At the r²SCAN level, cubic double perovskite UZnBa₂O₆ shows a mass per unit volume of 7.56 g/cc and a cohesive energy Ec of 5.83 eV per atom. At the r²SCAN+rVV10 level, CsKF2 in Fd-3m shows an atomic volume of 22.1 Å³/atom. At the r²SCAN level, orthorhombic Ni₃La₂Si₅ in No. 72 shows a rigidity modulus of 80.1 GPa and a modulus of elasticity of 199 GPa. According to HSE, monoclinic Ta₂MgS₄ in No. 12 has a calculated band gap Eg of 0.00 eV. At the r²SCAN level, HfIr2 in P63/mmc shows a net magnetization of 0.00 μB per atom. At the r²SCAN level, orthorhombic WMg₃N₄ in No. 63 shows an atomic volume of 13.4 Å³/atom. At the r²SCAN level, rhombohedral CoLiCl₃ in No. 161 shows a net magnetization of 0.00 μB per atom. At the r²SCAN+rVV10 level, orthorhombic PdK₄P₂Br₂ in No. 46 shows a mass per unit volume of 2.91 g/cc and a cohesive energy Ec of 3.20 eV per atom. According to r²SCAN, tetragonal double perovskite WCdSr₂O₆ has an enthalpy of formation of -2.62 eV per atom. According to HSEsol, triclinic AuCuK₂Cl₆ in No. 2 has an enthalpy of formation of -1.16 eV per atom. According to r²SCAN, orthorhombic FeMnSc₂Si₂ in No. 26 has an atomic volume of 16.0 Å³/atom. According to HSE, trigonal SnLi₂F₆ in No. 162 has a calculated direct band gap of 7.90 eV. At the spin-polarised G₀W₀@r²SCAN level, tetragonal CrSbO₄ in No. 109 (start: r²SCAN) shows an energy of the lowest unoccupied d state above the CBM (G0W0 from r2SCAN) of 1.33 eV. According to r²SCAN+U, KPdCrF6 in R-3m has a mass per unit volume of 3.83 g/cc. According to r²SCAN, cubic SnRh₆GdB₂ in No. 225 has an atomic volume of 14.3 Å³/atom. According to r²SCAN, triclinic Fe₄As₃P₂S₃ in No. 1 has a rigidity modulus of 121.1 GPa and a modulus of elasticity of 282 GPa. According to vdW-DF-cx, trigonal BiCaNaI₆ in No. 149 has an atomic volume of 39.8 Å³/atom. At the HSE level, RaSrSnO4 in C2/m shows an Eg (HSE06) of 4.06 eV. At the r²SCAN level, Cs7Fe4As4Cl5 in P4/mmm shows a calculated band gap Eg of 0.00 eV. According to GGA-PBE, tetragonal AuKBr₄ in No. 140 has a mass per unit volume of 4.18 g/cc, an E_compound − E_competing phases of 37 meV atom⁻¹ and a cohesive energy Ec of 2.29 eV per atom. Experimentally, AuKBr4 (P21/c) has a density of 4.84 g/cm³ (pycnometry). According to r²SCAN, tetragonal LaOF in No. 129 has an enthalpy of formation of -4.07 eV per atom. In experiments on LaOF (R-3m), the formation enthalpy is -1211 kJ/mol, or -4.184 eV/atom (powder, 298 K, oxide melt drop solution calorimetry). At the r²SCAN+rVV10 level, trigonal AgSbCl in No. 164 shows a calculated band gap Eg of 0.47 eV. According to r²SCAN+D3, monoclinic EuCl₂·2H₂O in No. 15 has an atomic volume of 13.0 Å³/atom. At the r²SCAN+U level, triclinic VMn₃O₆ in No. 1 shows a highest magnetic moment on any atom of 4.08 μB, a magnetisation μ0M of 0.44 T and an energy of the lowest non-ferromagnetic order relative to the ferromagnetic state of -10 meV per magnetic atom.